DFT results

selenium-doped Al34Ga14N48 subjected to −2% strain; HSE (32% exact exchange); energy over the unstrained binaries 52 meV per cation
Al2Ni2Si (space group P-3m1, No. 164); r2SCAN; density 5.13 g/cm³; energy above competing phases 15 meV/atom; cohesive energy 4.82 eV/atom; states at Fermi level 0.24 per eV per atom
Ba3Bi2La(101) (space group Immm, No. 71); PBE; work function 2.23 eV
BeTe (space group P42/mnm, No. 136); HSE06; formation energy -0.43 eV per atom
Tl knock-out event in InP at −1.72% lattice strain; VASP (LDA); displacement threshold 11.1 eV; energy of the Frenkel pair 4.78 eV; barrier against return 0.414 eV; pair's relaxation volume -14.2 Å³
PtY(211) (space group Pm-3m, No. 221); r²SCAN+rVV10; work function 3.18 eV
F8SbTl (space group Cmmm, No. 65); optB86b-vdW; density 5.37 g/cm³; energy above competing phases 7 meV/atom
CdBrCl (space group P21/c); r²SCAN+rVV10; volume 26.8 Å³ per atom
SrBr2 (space group Pnma); r²SCAN+rVV10; net magnetic moment 0.00 μB per atom
Re2Si2V (space group I4/mmm, No. 139); PBEsol; volume 13.1 Å³ per atom
LaAgSi (space group P-62m); r2SCAN; volume 22.9 Å³ per atom
CN/F/P-terminated 3C-SiC(111) (C face, θ = 1/3 each, ε = −1.8%); HSE06; ionisation potential 9.89 eV; electron affinity 7.78 eV
BiO4P (space group I41/amd, No. 141); r2SCAN; volume 13.1 Å³ per atom [experimental value: BiO4P (P21/m): volume = 13.44 Å³/atom (diffraction)]
Al6LaSr (space group P4/nmm, No. 129); r2SCAN; formation energy -0.33 eV per atom
Si, doped with 10^20.4 cm⁻³ Ga, grown at 650 °C with 10^0 bar of hydrogen; our DFT code (r²SCAN); log10 of the holes per cm³ 20.40; log10 of the solubility per cm³ 19.54; supersaturation 0.351 eV
Ba3I2S4 (space group C2/c, No. 15); r²SCAN+rVV10; formation energy -1.85 eV per atom
magnesium-doped InP with a dopant concentration of 3×10¹³ cm⁻³ under an applied strain of −0.15%; VASP (r²SCAN); binding energy 36.6 meV; rms radius 2.92 nm; freeze-out temperature 45.9 K
Si:B,Sn grown at 1150 °C with [B] = 10^18.65 cm⁻³ and [Sn] = 10^19.1 cm⁻³; HSE (25% exact exchange in Si, 33% in Ge) defect energies in mass action; log10 of the holes per cm³ 18.65; log10 of the solubility per cm³ 19.59; supersaturation -0.342 eV
4H-SiC:Al ([Al] = 10^19.05 cm⁻³, growth temperature 1900 °C, anion share 0.8); HSE06 defect energies with PBEsol corrections in mass action; log10 of the holes per cm³ 17.87; log10 of the compensating charge per cm³ 14.66; log10 of the solubility per cm³ 19.91; supersaturation -0.688 eV
Cs2GeI4 (space group Fmm2, No. 42); HSE06; calculated least direct gap 1.44 eV
GeLa2Ru2(121) (space group Immm, No. 71); r2SCAN (remark: perhaps lowered by a distortion); surface energy 0.87 J/m²
L21 GaNi2Zr; r2SCAN; net magnetic moment 0.00 μB per atom
BW3(010) (space group Cmcm, No. 63); r2SCAN; surface energy 3.04 J/m²
GaN; r2SCAN; density 6.11 g/cm³; energy above competing phases -645 meV/atom; cohesive energy 4.47 eV/atom [experimental value: density = 6.087 g/cm³, cohesive energy = 4.48 eV per atom (wurtzite)]
AgAsSr (space group P63/mmc, No. 194); r²SCAN+rVV10; net magnetic moment 0.00 μB per atom
F14PbSb2 (space group P-1, No. 2); r²SCAN+rVV10; formation energy -2.32 eV per atom
Pd3Tl (space group I4/mmm); PBE; density 12.77 g/cm³; energy above competing phases 11 meV/atom; cohesive energy 3.48 eV/atom; states at Fermi level 0.74 per eV per atom
Bi3LaSnTi3 (space group Fmmm, No. 69); a learned potential, on slabs that it relaxed and DFT didn't; mean surface energy of the equilibrium shape, from slabs that a learned potential relaxed and DFT didn't 0.90 J/m²; share of the equilibrium shape on its main form of face, from slabs that a learned potential relaxed and DFT didn't 45 %; flatness of the equilibrium shape, from slabs that a learned potential relaxed and DFT didn't 1.96; elongation of the equilibrium shape, from slabs that a learned potential relaxed and DFT didn't 1.01; sphericity of the equilibrium shape, from slabs that a learned potential relaxed and DFT didn't 0.86
GaP incorporating 50% InP and 10^18.9 magnesium atoms per cm³, grown at 1000 °C with anion share 0.8 under a hydrogen pressure of 10^−2 bar and subsequently heat-treated at 500 °C; VASP (PBEsol) (remark: in holes, at the solubility limit); log10 of the doping limit per cm³ 19.19
B2O10Rb2Si3 (space group Cc, No. 9), F atom occupying an O lattice site (F(O)); the study of a defect (r²SCAN, against HSE06's band edges); defect's formation energy in mid-gap, under the growth that favours it 0.25 eV
LiPt (space group Pm-3m); PBE; density 13.04 g/cm³; energy above competing phases 131 meV/atom; cohesive energy 4.06 eV/atom; states at Fermi level 0.36 per eV per atom
IrPRu (space group F-43m, No. 216); r2SCAN; net magnetic moment 0.00 μB per atom